MACE-MPA-0 (machine-learned potential) gives La1 Tm1 (P-6m2, no. 187) (+3.38% shear strain between [1-100] and [11-20]) an energy relative to the unstrained cell of 1.496 meV/atom and a shear stress of 0.420 GPa.
PET-OMat-S (machine-learned potential) predicts that Fe1 Pd1 Pt2 (I4/mmm, no. 139) has a volume of 15 Å³/atom.
MACE-MPA-0 (machine-learned potential) predicts that Hf1 Pt1 S1 Se3 (P3m1, no. 156) (remark: doubtful: it includes the strain energy of another functional's geometry) has a formation energy of -0.9 eV/atom.
GGA-PBE gives Ge2 Si5 Sn3 (R3m, no. 160) (-1.5% biaxial strain in the (0001) plane) (remark: doubtful) a density of states within about 0.2 eV of the Fermi level of 0.167 states/eV per atom.
GGA-PBEsol gives Ca1 O6 Sr1 Ti2 (P4mm, no. 99) (remark: doubtful) a hole mass (harmonic mean over directions) of 1.347 m_e.
GGA-PBE predicts that HgZnF4 (I41/amd) has a lattice constant a of 5.413 Å, a lattice constant c of 10.59 Å, a density of 7.319 g/cm³ and a mean distance to the nearest neighbour of 2.278 Å.
PET-OMAD-S (machine-learned potential) gives SnAl2 (Immm) (+0.8% biaxial strain in the (010) plane) a volume of 20 Å³/atom.
r2SCAN+rVV10 predicts that manganese(II,III) oxide (Mn3O4) (Fd-3m, no. 227) (at 8 GPa) has a largest spin moment on one atom of 4.158 μB. In experiments on Mn3O4 (hausmannite, I41/amd) at ambient pressure, the ordered moment is 3.78 μB (for Mn, 29 K, tetrahedral A site).
GGA-PBE gives Sc3InAl2N6 (P4mm) a lowest optical phonon at the zone centre (negative if imaginary) of -96.64 cm⁻¹.
LAK predicts that In1 La2 Ni2 (P4/mbm, no. 127) has a density of states within about 0.2 eV of the Fermi level of 0.669 states/eV per atom.
r²SCAN gives zinc-blende indium arsenide (+1% uniaxial strain along [111]) a lowest optical phonon at the zone centre (negative if imaginary) of 206.8 cm⁻¹.
GGA-PBE gives Ag1 Fe1 (R-3m, no. 166) (+0.8% biaxial strain in the (10-10) plane) a net magnetic moment of 1.4 μB/atom.
GGA-PBE gives wurtzite zinc selenide a shear modulus (Hill average) of 26.43 GPa, a Young's modulus (Hill average) of 68.60 GPa, an elastic constant C11 of 93.93 GPa, an elastic constant C12 of 42.30 GPa and an elastic constant C13 of 31.37 GPa. When ZnSe (F-43m) is measured, the shear modulus is 29.1 GPa and the Young's modulus is 67.2 GPa (polycrystal, 298 K, chemical vapour deposited).
GGA-PBEsol predicts that body-centered cubic tantalum has an elastic constant C44 of 81.18 GPa, a Poisson's ratio (Hill average) of 0.346, a longitudinal speed of sound in a polycrystal of 4.232 km/s, a transverse speed of sound in a polycrystal of 2.056 km/s and an elastic Debye temperature of 263.9 K. When it is measured, the C44 is 82 GPa (bcc, 300 K, adiabatic), the Poisson's ratio is 0.35 (annealed), the longitudinal speed of sound is 4100 m/s (bcc), the transverse speed of sound is 2.03 km/s and the Debye temperature is 240 K (calorimetric, limit at 0 K).
GGA-PBEsol gives Au3P (P-3m1) a formation energy of 0.2 eV/atom.
r²SCAN gives As2 Ga1 In1 (Cm, no. 8) (Cm order with 44% unlike pairs) a density of 5.423 g/cm³, a mean distance to the nearest neighbour of 2.500 Å, a lattice constant a of 21.67 Å, a lattice constant b of 4.165 Å, a lattice constant c of 7.217 Å and a β of the conventional cell of 109.4 °.
GGA-PBE gives Ga1 H2 O4 Y1 (Pm, no. 6) (-1% biaxial strain in the (001) plane) a computed band gap of 3.2 eV.
rigid-ion Morse (force field) predicts that Ca1 O6 Sn2 Sr1 (P4/mmm, no. 123) (at 1.5 GPa) has a volume of 13 Å³/atom.
PBE+D3(BJ) gives Ga4 S1 Se2 Te1 (P3m1, no. 156) a lattice constant a of 3.813 Å, a lattice constant c of 15.90 Å, a density of 4.949 g/cm³ and a mean distance to the nearest neighbour of 2.467 Å.
GGA-PBE predicts that Heusler CuNi2Sn has a formation energy of -0.1 eV/atom.
GGA-PBEsol predicts that BiRuV2O6 (R3) (remark: not the ground state) has a density of states within about 0.2 eV of the Fermi level of 0.905 states/eV per atom and a largest spin moment on one atom of 1.203 μB.
DFT-LDA predicts that cobalt ditelluride (CoTe2) (Pa-3, no. 205) (remark: doubtful: it includes the strain energy of another functional's geometry) has a formation energy of -0.3 eV/atom. Experiment gives CoTe2 (Pnnm) a formation enthalpy of -0.282 eV/atom (measured at 603-723 K, corrected to 298 K with estimated heat capacity change, emf cell).
MACE-MPA-0 (machine-learned potential) predicts that Cu2 Ge1 Li4 Sb1 (P-4m2, no. 115) (+1.2% biaxial strain in the (100) plane) has a volume of 15 Å³/atom.
SevenNet-0 (machine-learned potential) predicts that Co2 Ni2 Pd1 Pt1 (P3m1, no. 156) (-0.8% uniaxial strain along [0001]) has a volume of 13 Å³/atom.
GGA-PBEsol gives Bi2 Ge2 Te5 (Cm, no. 8) a shortest distance from Te to its first shell of neighbours of 2.743 Å and a longest distance from Te to its first shell of neighbours of 3.253 Å.
GGA-PBE gives InGaSb2 (P3m1) (at 1.5 GPa) a computed band gap of 0.0 eV. In experiments on Ga0.5In0.5Sb (alloy, F-43m) at ambient pressure, the band gap is 0.43 eV.
PW91 predicts that Mg3P2 (P-3m1) has a volume of 20 Å³/atom. In the lab, Mg3P2 (Pn-3m) shows a volume of 20.75 Å³/atom (diffraction).
rev-vdW-DF2 gives CdGeSb2Se5 (P3m1) (+1% biaxial strain in the (0001) plane, other dimensions held) (remark: doubtful: the gap is so narrow that the bands may be inverted) a mean electron effective mass of 0.15 m_e.
GGA-PBEsol gives hexagonal germanium dioxide (remark: doubtful: it includes the strain energy of another functional's geometry) a formation energy of -1.6 eV/atom. Measurements on it find a formation enthalpy of -557.82 kJ/mol (hexagonal, 298 K).
MACE-MPA-0+D3(BJ) (machine-learned potential) gives CdI2-type tin diselenide (+1.5% uniaxial strain along [11-20]) an energy relative to the unstrained cell of 1.346 meV/atom and a uniaxial stress, positive in tension of 1.102 GPa.
r²SCAN predicts that Hf1 N3 Nb2 (I4/mmm, no. 139) (+1% biaxial strain in the (110) plane) has a density of states within about 0.2 eV of the Fermi level of 0.307 states/eV per atom, an energy relative to the unstrained cell of 4.559 meV/atom and a mean in-plane stress, positive in tension of 6.372 GPa.
GGA-PBEsol predicts that Ba2 F2 Fe2 O1 S2 (I4/mmm, no. 139) (-3.6% uniaxial strain along [001]) (remark: doubtful: the average over energy may be far from the value at the Fermi level itself, and can even change the other way) has a density of states within about 0.2 eV of the Fermi level of 0.458 states/eV per atom and a spin polarisation near the Fermi level of -38.47 %.